Calculated properties

Q: What does PBE give for Ti₂NBr (#187) (-1% (0001) biaxial strain)?
A: The average volume per atom is 14 A^3/atom.

Task: estimate the PBEsol result for TaNbW2 (F-43m).
Answer: lattice parameter a 6.411 Å, density 16.17 g/cm3 and average nearest-neighbour interatomic distance 2.776 Å

Q: What does MS2 give for PdW (#123)?
A: The D(E) averaged from about 0.4 eV below to about 0.4 eV above EF is 0.816 states/eV per atom.

Q: What does PBE+D3(BJ) give for InS (#160)?
A: The density is 4.659 g/cm3, the average nearest-neighbour interatomic distance is 2.533 Å, the lattice parameter a is 3.879 Å, the lattice parameter c is 24.10 Å and the average distance from the S site to its 3 nearest neighbors is 2.533 Å.
Experiment gives InS (Pnnm) a density of 5.18 g/cm³.

Task: estimate the PBEsol result for BiTi₂LaO₆ (#155).
Answer: lattice parameter a 5.649 Å, lattice parameter c 13.02 Å, density 7.472 g/cm3 and average nearest-neighbour interatomic distance 2.080 Å

Q: What does PET-OMat-S (machine-learned potential) give for Al₅Mo (#182)?
A: The average volume per atom is 15 A^3/atom.
In the lab, Al5Mo (P6322) shows a volume of 15.43 Å³/atom (diffraction).

Task: estimate the PBE result for Y3Sc2InN6 (Pm).
Answer: effective mass of electrons 0.25 m_0

Q: What does PBEsol give for Sr2HfPbO6 (P4/mmm) (at 6 GPa)?
A: The C33 is 354.5 GPa and the C44 is 66.74 GPa.

Q: What does PBE give for wurtzite BP (P63mc)?
A: The C33 is 451.1 GPa, the C44 is 134.6 GPa, the Poisson's ratio (Voigt–Reuss–Hill average) is 0.124, the HV (empirical estimate) is 24.61 GPa, the speed of sound (longitudinal, polycrystalline) is 11.34 km/s and the aggregate shear-wave velocity VS is 7.428 km/s.
Experiment gives BP (F-43m) a Poisson's ratio of 0.19 and a Vickers hardness of 33 GPa (indentation).

Task: estimate the PBE result for AlCoNb₂S₂ (#6) (under uniaxial strain of -1% in the [100] direction).
Answer: longest Nb–X distance (X = first-shell neighbor) 2.785 Å and average transverse strain 0.241 %

Task: estimate the MACE-MPA-0 (machine-learned potential) result for Ti2NiAl3 (Pmm2).
Answer: formation energy per atom -0.4 eV/atom

Task: estimate the HSE06@PBE result for SnAl₂MgO₆ (#155) (at 8 gigapascals).
Answer: calculated minimum direct band gap 3.428 eV

Q: What does PBE give for W3HfS8 (P-6m2) (remark: doubtful: it includes the strain energy of another functional's geometry)?
A: The formation energy per atom is -0.9 eV/atom.

Q: What does PBEsol give for TaHfB₂ (#123)?
A: The D(E) averaged from about 0.2 eV below to about 0.2 eV above EF is 0.312 states/eV per atom, the average electron speed at the Fermi level is 7.767 10⁵ m/s, the polycrystalline shear modulus in the Voigt-Reuss-Hill approximation is 137.4 GPa, the Young's modulus (Voigt–Reuss–Hill average) is 342.1 GPa, the C11 is 391.7 GPa and the C12 is 199.1 GPa.

Task: estimate the LDA result for SrCsBr₃ (#1).
Answer: effective mass of electrons 0.33 m_0

Q: What does PBEsol give for GaBiN₂ (#166)?
A: The D(E) averaged from about 0.2 eV below to about 0.2 eV above EF is 0.080 states/eV per atom.

Task: estimate the SevenNet-0 (machine-learned potential) result for NbTaLi₂O₆ (#38) (remark: without LO-TO splitting).
Answer: highest-frequency Γ mode without LO–TO splitting 863 cm^-1

Task: estimate the PET-OMat-S (machine-learned potential) result for Te-I (remark: doubtful: it relaxed to a cell whose proportions differ from the given one's by over 8%; without LO-TO splitting).
Answer: highest-frequency Γ mode without LO–TO splitting 133 cm^-1
In experiments on Te (P3121), the highest zone-centre phonon is 144 cm⁻¹ (crystalline tellurium (helical chains), Raman spectroscopy).

Task: estimate the PBE result for Ru₆MgAs₂P₂ (#38) (biaxially strained by +2% in the (001) plane, cell otherwise fixed).
Answer: average nearest-neighbour interatomic distance 2.463 Å, shortest Mg–neighbor distance in the first coordination shell 2.833 Å and longest Mg–X distance (X = first-shell neighbor) 3.059 Å

Q: What does PET-OMAD-S (machine-learned potential) give for HfNbO4 (P-4m2) (+1.2% uniaxial strain along [001])?
A: The E(ε) − E(0) is 1.289 meV per atom and the σ (uniaxial, tension positive) is 3.212 GPa.

Task: estimate the HSE06@PBE result for a freestanding sheet of MoW₃S₈ (uniaxially strained in-plane by +2%, normal to a shortest lattice vector).
Answer: calculated minimum direct band gap 2.288 eV

Q: What does HSEsol give for CoLiF₄ (#14) (opposite spins on successive (001) layers)?
A: The calculated minimum direct band gap is 4.101 eV and the maximum spin magnetic moment on a single atom is 3.287 μ_B.
Experiment gives CoLiF4 (P21/c) an ordered moment of 3.62 μB (for Co, at 2 K, by neutron diffraction, on a powder).

Q: What does PET-OMAD-S+D3(BJ) (machine-learned potential) give for Al₃InSb₂As₂ (#5)?
A: The K0 is 59 GPa.

Task: estimate the PBEsol result for Zr3Nb3C4 (P3m1).
Answer: formation energy per atom -0.6 eV/atom